DFT results

Q: What does HSE06 give for Na₁₃Nb₄O₁₇ (P1̄)?
A: The computed least direct gap is 2.98 eV.

Q: What does r²SCAN give for Ca₂MgAgCd₂As₄ (C2/m)?
A: The net moment is 0.0 μB/atom.

Q: What does r²SCANh give for CuMg₃₁Ti₇TaN₃₂ (P1)?
A: The volume is 12 Å³/atom.

Task: estimate the r²SCAN result for SnSi23 (P3m1).
Answer: shear modulus 66 GPa and Young's modulus 159 GPa

Task: estimate the r²SCAN result for Fe₂₃RuTeS₄₇ (Pm).
Answer: density 5.06 g/cm³, energy above competing phases 26 meV/atom and cohesive energy 4.02 eV/atom

Task: estimate the r²SCAN+rVV10 result for a neutral Te vacancy (V_Te) in LaInTe₂ (R3̄m).
Answer: change of the net moment by a vacancy 0.00 μB

Q: What does r²SCAN+rVV10 give for Cs₃K₂Mg₄F₁₃ (I4/mmm)?
A: The mean surface energy of the equilibrium shape is 0.34 J/m², the share of the equilibrium shape on its main form of face is 60 %, the flatness of the equilibrium shape is 2.98, the elongation of the equilibrium shape is 1 and the formation energy of a 5 nm particle is -3.472 eV per atom.

Task: estimate the r²SCAN result for Sc₂Si₃S(010) surface (Cmcm).
Answer: work function 5.5 eV

Q: What does r²SCAN give for RbHf5Ti2N8 (P-6m2)?
A: The energy of formation is -1.7 eV/atom.

Q: What does r²SCAN give for Ba₃Si₂O₇ (P2₁/c)?
A: The energy of formation is -3.2 eV/atom.

Q: What does PBEsol give for Sr₂NiPdB₂N₂ (P4̄m2)?
A: The volume is 14 Å³/atom.

Q: What does r²SCAN give for Li2MgPd2 (P-3m1)?
A: The density is 4.74 g/cm³, the energy above competing phases is 148 meV/atom, the cohesive energy is 2.96 eV/atom and the states at Fermi level is 0.28 per eV per atom.

Q: What does PBEsol against the same mixture relaxed again give for Y₃ThGe₃ (R3c) (compare: mixture)?
A: The energy in PBEsol above the mixture of its competing phases is 38 meV per atom.

Task: estimate the r²SCAN result for MnP-type nickel germanide.
Answer: bulk modulus 149 GPa

Q: What does r²SCAN give for BaCo₂F₆(100) surface (Fm3̄m)?
A: The surface energy is 0.5 J/m2.

When InSb (F-43m) is measured, the volume is 34.12 Å³/atom (diffraction).
Task: estimate the r²SCAN+rVV10 result for wurtzite indium(III) antimonide.
Answer: volume 35 Å³/atom

Task: estimate the r²SCAN+rVV10 result for Hf₉PdZn₃Pb (Amm2).
Answer: computed band gap 0.0 eV

Q: What does r²SCAN give for Hf2N2Te (P42/mmc)?
A: The volume is 19 Å³/atom.

Task: estimate the HSEsol result for Ag₂AlBO₄ (I4̄).
Answer: energy of formation -1.8 eV/atom

Q: What does r²SCAN give for Bi₃SnTa₃WO₁₆ (P1̄)?
A: The bulk modulus is 99 GPa.

Q: What does r²SCAN+rVV10 give for the (312) surface of RbAlTe2 (I-42d)?
A: The surface energy is 0.4 J/m2.

Task: estimate the r²SCAN+rVV10 result for zirconium monoboride (ZrB) (R3̄m).
Answer: net moment 0.0 μB/atom

Q: What does r²SCAN give for CaBe₂Al₂N₄(110) surface (P4/m)?
A: The surface energy is 1.5 J/m2.

Q: What does r²SCAN give for YNb₂C₃ (C2/m) (remark: 100% if the elements aren't told apart)?
A: The share of the equilibrium shape on its main form of face is 67 %.

Q: What does r²SCAN+rVV10 give for Rb₄Sc₃O₆ (P3̄m1)?
A: The net moment is 0.0 μB/atom.

Q: What does r²SCAN give for PtAg₃ (I4/mmm)?
A: The bulk modulus is 136 GPa.

Task: estimate the HSE06, as a correction to r²SCAN+rVV10 result for GeSi₂O₆(111̄) surface (C2/c) (against: GaAs).
Answer: ionisation energy by HSE06 9.50 eV and electron affinity by HSE06 2.94 eV

Q: What does r²SCAN give for Sc₅AgIn₂ (Cmmm)?
A: The energy of formation is -0.4 eV/atom.

Q: What does r²SCAN give for FeAl₃O₆(0001) surface (R3) (remark: may be polar)?
A: The surface energy is 1.6 J/m2.

Q: What does r²SCAN give for AcPd₂Pb (Pmma)?
A: The energy of formation is -0.8 eV/atom.

Q: What does r²SCANh give for NaLi₅Cu₄Be₅Sn₄SiS₂₀ (I4̄)?
A: The net moment is 0.0 μB/atom.

Q: What does HSE06 give for TlSbO₂ (Pbcm)?
A: The computed band gap is 3.0 eV.